Simulation summary

Calculations on SnSiO4 (Cmmm) (+2% biaxial strain in the (001) plane, other dimensions held) with PBEsol+D3(BJ) yield a computed E$_{g}$^dir of 1.645 eV.
With GGA-PBEsol, we obtain for FePO$_{3}$ (No. 160) (biaxially strained by -1.5% in the (0001) plane) a cell length a of 5.352 angstrom, a c-axis lattice parameter of 7.478 angstrom, a mass density of 3.620 g/cm³, an average nearest-neighbor distance ⟨d$_{NN}$⟩ of 1.701 angstrom, a minimum distance from Fe to its nearest neighbors of 1.887 angstrom and a maximum first-shell Fe–neighbour separation r$_{max}$ of 1.887 angstrom.
With PBE+D3(BJ), we obtain for BaSiN2 (R3m) a mass density of 5.107 g/cm³, an average nearest-neighbor distance ⟨d$_{NN}$⟩ of 1.935 angstrom, a cell length a of 3.289 angstrom, a c-axis lattice parameter of 20.14 angstrom and an average of the 3 shortest interatomic distances from the Ba site of 2.427 angstrom.
With LDA, we obtain for alpha-V2O5 (Pmmn) (+3% biaxial strain in the (100) plane, other dimensions held) (remark: doubtful: it relaxed to a cell whose proportions differ from the given one's by over 8%) a hole eff. mass (directional harmonic avg.) of 2.038 m0, a strain energy per atom of 14.04 meV per atom and a ⟨σ$_{∥}$⟩ (tension positive) of 6.212 GPa.
With GGA-PBE, we obtain for hexagonal CsMgCl3 (P63/mmc) (-3% biaxial strain in the (0001) plane) an average volume per atom of 28.3 A^3/atom.
Calculations on Ag$_{5}$In$_{3}$O$_{4}$ (No. 12) with GGA-PBEsol yield a mass density of 7.139 g/cm³, an average nearest-neighbor distance ⟨d$_{NN}$⟩ of 2.131 angstrom, a cell length a of 10.60 angstrom, a b-axis lattice constant of 6.158 angstrom, a c-axis lattice parameter of 8.094 angstrom and a ∠(a, c) of the conventional cell of 123.4 degrees.
Calculations on MoSTe (No. 160) (biaxially strained by -2.4% in the (0001) plane) with optB88-vdW (remark: without LO-TO splitting) yield a highest-frequency Γ mode without LO–TO splitting of 406 cm⁻¹.
Calculations on Ge$_{2}$SbInS$_{5}$ (No. 156) with r²SCAN+rVV10+SOC (remark: doubtful: the gap is so narrow that the bands may be crossed or inverted) yield a computed E$_{g}$^dir of 0.031 eV.
With GGA-PBE, we obtain for a sheet of Ga$_{6}$Se$_{5}$S (remark: doubtful) an E$_{vac}$ − E$_{VBM}$ of 5.85 eV.
Calculations on rock-salt tin telluride with LDA yield a K$_{0}$ of 49 GPa. As measured, SnTe (Fm-3m) has a bulk modulus of 42 GPa (NaCl type, mean cation polyhedral modulus, equals crystal's by symmetry).
Calculations on ReMo$_{2}$WS$_{8}$ (No. 25) ([001] axis strained uniaxially by -1.5%) with optB88-vdW yield a DOS near E$_{F}$ (about ±0.4 eV) of 0.249 states/eV per atom, a strain energy per atom of 2.226 meV per atom and a uniaxial stress σ (positive in tension) of -2.623 GPa.
Calculations on BaSrTi$_{2}$O$_{6}$ (BST50) (No. 44) with GW (G₀W₀@PBE) yield a computed energy gap of 3.59 eV. In experiments on Ba0.5Sr0.5TiO3 (alloy, Pm-3m), the optical gap is 3.2 eV (film, spin-coated at 8000 rpm on Si(100), annealed 850 C, reflectance Tauc plot).
Calculations on LaYAl2O6 (P4/mmm) (at 5 GPa) with MACE-MPA-0+D3(BJ) (machine-learned potential) yield an average volume per atom of 10.2 A^3/atom.
Calculations on Ge2Ga2Te5 (P-3m1) (on the lattice of Ge2Sc2Te5) with LDA (remark: doubtful) yield a DOS near E$_{F}$ (about ±0.2 eV) of 0.371 states/eV per atom.
With SevenNet-0 (machine-learned potential), we obtain for AlZrTaC3 (C2/c) a modulus of rigidity (Hill average) of 137.3 GPa, a VRH Young's modulus of 343.4 GPa, a highest zone-center phonon frequency of the computed cell of 748.0 cm⁻¹ and an energy per atom referenced to the Imm2 atomic arrangement of -7.580 meV per atom.
With GGA-PBE, we obtain for Ga$_{3}$PAs$_{2}$ (No. 156) a K$_{0}$ of 66 GPa.
With LDA, we obtain for In$_{3}$PAs$_{2}$ (No. 44) (remark: doubtful) an elastic Debye temperature θ$_{D}$ of 250.2 K.
With PET-MAD-S 1.6 (machine-learned potential), we obtain for ZnPdP$_{4}$ (No. 7) ([001] axis strained uniaxially by -2%) an average volume per atom of 16.9 A^3/atom.
With r²SCAN, we obtain for InCu (No. 123) (initial space group Cmmm) an average volume per atom of 17.0 A^3/atom.
Calculations on Ti$_{2}$GeO$_{6}$ (No. 21) (fixed Ti$_{2}$SnO$_{6}$ cell) with HSE yield a computed energy gap of 4.61 eV.
With r²SCAN, we obtain for Sn$_{6}$LaLu (No. 123) an average volume per atom of 26.4 A^3/atom.
With GGA-PBE, we obtain for a sheet of Sb$_{2}$Te$_{3}$ (antimony telluride) (biaxially strained in plane by -1.5%) an average nearest-neighbor distance ⟨d$_{NN}$⟩ of 3.032 angstrom, an out-of-plane distance between the outermost atoms of 7.508 angstrom, a minimum distance from Sb to its nearest neighbors of 2.997 angstrom and a maximum first-shell Sb–neighbour separation r$_{max}$ of 3.174 angstrom.
With PET-OMat-S (machine-learned potential), we obtain for MoVTaC$_{2}$ (No. 160) ([1-100] axis strained uniaxially by +4.5%) an average volume per atom of 11.8 A^3/atom.
Calculations on NbNa$_{3}$S$_{4}$ (No. 215) with WC (remark: doubtful) yield a hole eff. mass (directional harmonic avg.) of 4.092 m0.
Calculations on a sheet of PbO (lead(II) oxide) (uniaxial strain of +1% parallel to the shortest primitive vector) with r²SCAN yield a lowest optical phonon frequency at Γ (imaginary shown as negative) of 30.97 cm⁻¹.
Calculations on TiNbPb$_{2}$O$_{6}$ (No. 123) with r²SCAN yield a DOS near E$_{F}$ (about ±0.2 eV) of 0.238 states/eV per atom.
With GFN1-xTB (tight binding), we obtain for B$_{2}$NP (No. 25) (at a pressure of 1 GPa) an average volume per atom of 11.9 A^3/atom.
With r²SCAN+rVV10, we obtain for ZnCuSrGe$_{2}$ (No. 119) (+1.5% equibiaxial strain in (001), other strain components zero) a DOS near E$_{F}$ (about ±0.2 eV) of 0.225 states/eV per atom.
With rSCAN, we obtain for AlIrPtAs (No. 31) a DOS near E$_{F}$ (about ±0.2 eV) of 0.229 states/eV per atom.
Calculations on Bi$_{2}$MnTe$_{4}$ (No. 166) (biaxially strained by +1.5% in the (0001) plane) with rev-vdW-DF2 yield a maximum atom-resolved spin moment of 4.181 μB, a strain energy per atom of 2.697 meV per atom and a ⟨σ$_{∥}$⟩ (tension positive) of 0.926 GPa. Measurements on unstrained Bi2MnTe4 (R-3m) find an ordered moment of 4.04 μB (for Mn, 10 K, neutron powder diffraction).
With GGA-PBE, we obtain for ordered Hf$_{0.25}$Zr$_{0.75}$ (No. 47) an average volume per atom of 23.1 A^3/atom.
With GGA-PBE, we obtain for Zr$_{2}$SnBaO$_{6}$ (No. 25) (biaxially strained by -2.4% in the (010) plane) a cell length a of 4.098 angstrom, a b-axis lattice constant of 8.553 angstrom, a c-axis lattice parameter of 4.175 angstrom, a mass density of 6.065 g/cm³, an average nearest-neighbor distance ⟨d$_{NN}$⟩ of 2.164 angstrom and a minimum distance from Sn to its nearest neighbors of 2.379 angstrom.